Computed values

zinc blende CdTe by PET-MAD-S 1.6 (machine-learned potential) → mean atomic volume 35.2 Å^3/atom; vs observed: volume 34.01 Å³/atom (diffraction)
antiperovskite OPbSr3 by PBE → mean atomic volume 28.3 Å^3/atom; vs observed: volume 27.32 Å³/atom (diffraction)
Ge4Pb3Pd8Sn in Cm by LDA → mean atomic volume 17.6 Å^3/atom
Al2AsGaInSb3 in Pm by PBEsol → mean atomic volume 28.6 Å^3/atom
zinc blende InSb in F-43m by PBEsol → mean atomic volume 34.7 Å^3/atom; vs observed: volume 33.85 Å³/atom (diffraction)
Hf3O8Si in R-3 by PBE (remark: doubtful) → mean atomic volume 10.6 Å^3/atom
AsB6 in R-3m by PET-OMat-S (machine-learned potential) → mean atomic volume 9.3 Å^3/atom
AsBrSn2 in Pmn2_1 by rev-vdW-DF2 → mean atomic volume 29.5 Å^3/atom
Al2SbAs in P-4m2 by PBE → mean atomic volume 26.8 Å^3/atom
Ga6TiW in C2/m by PET-MAD-S 1.6 (machine-learned potential) → mean atomic volume 14.9 Å^3/atom
LaNbO4Pb2S2 in Pmm2 by MACE-MPA-0 (machine-learned potential) → mean atomic volume 21.9 Å^3/atom
Ba4O12RuSn2Ti in I4/mmm by PBE → mean atomic volume 14.1 Å^3/atom